WMoSe2Te2 (P3m1), -1.5% biaxial strain in the (0001) plane / rev-vdW-DF2 / perpendicular strain ε⊥ along the (0001) normal 0.758 %
Sc2CS (R3m), on the lattice of Ga2CS / LDA (remark: doubtful) / average distance from each atom to its closest neighbor 2.080 angstrom / average Sc-site bond length (first coordination sphere) 2.046 angstrom
TaNbBi2 (Cm) / PBEsol / average Bi-site bond length (6 nearest neighbors) 2.856 angstrom
SiGe (Pmma), -2.4% equibiaxial strain in (100) / Tersoff (force field) / E_strain 14.95 meV/atom / mean in-plane stress σ∥ (positive = tensile) -4.851 GPa
Sr2HfMnO6 (P4/mmm), lattice parameters set to Sr2TiMnO6 values / PBEsol / average distance from each atom to its closest neighbor 2.030 angstrom / average Hf-site bond length (6 nearest neighbors) 1.957 angstrom
GeSi2 (C2/m) / HSE06@PBE / calculated minimum direct energy gap 0.933 eV
ZrMo3N4 (P2/m) / BLYP / E_f -0.8 eV atom⁻¹
Rb2AgTiF6 (Fm-3m) / PBE / total magnetic moment per atom 0.1 μB per atom
In4SeS3 (Pm) / PET-OMat-S+D3(BJ) (machine-learned potential) / mean atomic volume 24 Å³ per atom
CaPb2Zr3O9 (Amm2), +2% uniaxial strain parallel to [010] / PBEsol / mean atomic volume 14 Å³ per atom
NiCO3 (R-3c), ferromagnetic / r2SCAN+rVV10 / largest on-site spin moment 1.705 μB [lab value: NiCO3 (R-3c): ordered moment = 1.9 μB (for Ni, at 4.5 K, by neutron diffraction, on a powder)]
NaCu3O2 (R-3m) / PBEsol / lowest zone-center optical phonon frequency (negative if imaginary) 61.50 cm^-1
Ga2NCl (Pmn21) / rev-vdW-DF2 / lattice parameter a 3.102 angstrom / cell parameter along the b axis 10.40 angstrom / lattice constant c 4.411 angstrom / mass density 4.408 g/cm³ / average distance from each atom to its closest neighbor 2.177 angstrom
MnFe4Pd2Ni3 (P4mm), +2.25% strain along the [100] axis, no transverse cell relaxation / PBE / density of states within about 0.2 eV of the Fermi energy 0.818 states/eV per atom / spin polarization P close to the Fermi level -58.56 % / largest on-site spin moment 3.566 μB / E_strain 5.440 meV/atom / applied uniaxial stress (σ > 0 for tension) 5.848 GPa
Fe6Co (C2/m), +1.6% (001) biaxial strain, out-of-plane dimension fixed / EAM (force field) / E_strain 7.604 meV/atom / mean in-plane stress σ∥ (positive = tensile) 6.290 GPa
Ba2SrTi3O9 (Amm2) / rSCAN / me* 0.73 m_0
L10 NiFe, +1.2% equibiaxial strain in (001) / LDA / density of states within about 0.2 eV of the Fermi energy 0.736 states/eV per atom / average Fermi velocity 3.961 10⁵ m/s / spin polarization P close to the Fermi level -29.06 % / largest on-site spin moment 2.468 μB [lab value: unstrained Fe0.5Ni0.5 (alloy, Fm-3m): ordered moment = 2.54 μB (single crystal, for Fe, 300 K, disordered, neutron scattering)]
TiCo2Al (P4/mmm) / SevenNet-l3i5 (machine-learned potential) / mean atomic volume 12 Å³ per atom
GaAlP2 (Pmn21), +1.5% equibiaxial strain in (001) / PBEsol / lattice parameter a 3.916 angstrom / cell parameter along the b axis 7.831 angstrom / lattice constant c 5.372 angstrom / mass density 3.199 g/cm³ / average distance from each atom to its closest neighbor 2.370 angstrom / shortest center-to-vertex distance in the Al coordination polyhedron 2.375 angstrom
Mg3CdS3Se (Amm2) / PBE / bulk elastic modulus 52 GPa
In6GeS (P-6m2), at 1.5 GPa / PBE / change in cell volume -5.011 %
cubic BaTiO3 (Pm-3m) / PBE (remark: without LO-TO splitting) / highest-frequency Γ mode without LO–TO splitting 452 cm^-1 [lab value: BaTiO3 (tetragonal perovskite, P4mm): highest zone-centre phonon = 520 cm⁻¹ (powder, 300 K, Raman spectroscopy)]
HgZnPI (Pmm2), -2% biaxial strain in the (001) plane / PET-OMAD-S (machine-learned potential) / mean atomic volume 27 Å³ per atom
ZnLaScO4 (I4mm) / SevenNet-l3i5+D3(BJ) (machine-learned potential) / lowest zone-center optical phonon frequency (negative if imaginary) -192.9 cm^-1
Co3NiGe4 (R3), +0.8% biaxial strain in the (0001) plane / PBEsol / mean atomic volume 12 Å³ per atom
Mg2Cd3O5 (Imm2), lattice parameters set to Mg2Zn3O5 values / r2SCAN+rVV10 / calculated minimum direct energy gap 1.357 eV
Li4SrP2 (R-3m) / LDA / mean atomic volume 17 Å³ per atom
SiGe3 (P-4m2) / GFN1-xTB (tight binding) (remark: without LO-TO splitting) / highest-frequency Γ mode without LO–TO splitting 317 cm^-1
CoNi4Si10 (Immm), +1% uniaxial strain parallel to [001] / PBE / lattice parameter a 3.841 angstrom / cell parameter along the b axis 5.353 angstrom / lattice constant c 19.38 angstrom / mass density 4.788 g/cm³ / average distance from each atom to its closest neighbor 2.332 angstrom / shortest center-to-vertex distance in the Ni coordination polyhedron 2.337 angstrom
WMo2 (P-3m1) / PBEsol / lowest zone-center optical phonon frequency (negative if imaginary) 178.2 cm^-1
WC-type TaN, +0.8% uniaxial strain parallel to [1-100] / MACE-MPA-0 (machine-learned potential) / E_strain 1.133 meV/atom / applied uniaxial stress (σ > 0 for tension) 4.212 GPa
SnGe (P63mc), +1.6% strain along the [11-20] axis, no transverse cell relaxation / HSE06 (remark: doubtful: the step to a band edge, which was taken from another method's bands, may not hold here) / calculated band-gap energy 0.0 eV